Computed values

When CuSbS [Pmn21] is calculated with PET-OMat-S (machine-learned potential) (remark: without LO-TO splitting), the top zone-centre optical mode is 289 cm⁻¹.

We ran SevenNet-l3i5 (machine-learned potential) on Fe2AlB2 MAB phase and found that its cell volume per atom is 9.2 Å^3/atom. When it is measured, the volume is 9.28 Å³/atom (diffraction).

We ran r2SCAN meta-GGA on HfZrAg2Cu2Al2 [P-4m2] and found that its ρ is 8.451 g cm⁻³, its avg. NN distance rNN is 2.759 Å, its cell length a is 4.503 Å, its lattice constant c is 6.459 Å and its average Ag-site bond length (8 nearest neighbors) is 2.771 Å.

When Y3Zr3SbAs5 [Cm] is calculated with PET-MAD-S 1.6 (machine-learned potential), the bulk modulus B0 is 91 GPa.

We ran rSCAN on Cu5ZnAl2 [Cmmm] (with the lattice vectors of Ni5ZnAl2) and found that its electronic DOS in a window of about ±0.2 eV centered on the Fermi energy is 0.220 states/eV per atom.

When B2 CoAl [Pm-3m] is calculated with HSEsol (remark: without LO-TO splitting), the top zone-centre optical mode is 350 cm⁻¹.

When Po3Se2S4 [P1] is calculated with HSE06+D3(BJ), the direction-averaged hole mass mh (harmonic mean) is 0.218 m_e, the maximum phonon frequency at Γ (simulation cell) is 456.1 cm⁻¹ and the mixing energy relative to PoSe2 and PoS2 in the C2/m structure is 7.795 meV atom⁻¹.

When AgZn2BO4 [I-42m] is calculated with RPA@r2SCAN, the ΔHf is -1.69 eV atom⁻¹.